First-principles data

We ran r2SCAN+rVV10 on TmTe₂ (space group #129) and found that its heat of formation is -1.28 eV per atom. We ran r2SCAN+rVV10 on HgZn4Te5 (space group I-4) and found that its heat of formation is -0.46 eV per atom. When CaSc₂P₂ (space group #139) is calculated with r²SCAN, the heat of formation is -1.31 eV per atom. We ran r²SCAN on TlAu(SeO4)2 (space group C2/m) and found that its heat of formation is -0.59 eV per atom. When monoclinic ZnAs₂ is calculated with r2SCAN+rVV10, the heat of formation is -0.20 eV per atom. When it is measured, the formation enthalpy is -73.61 kJ/mol (emf of a molten-salt cell). We ran r²SCAN on Ti₃AuO (space group #221) and found that its heat of formation is -1.42 eV per atom. When LiCa₂C₃H (space group #127) is calculated with r²SCAN, the heat of formation is -0.38 eV per atom. We ran r²SCAN on PdGeS (space group #29) and found that its heat of formation is -0.49 eV per atom.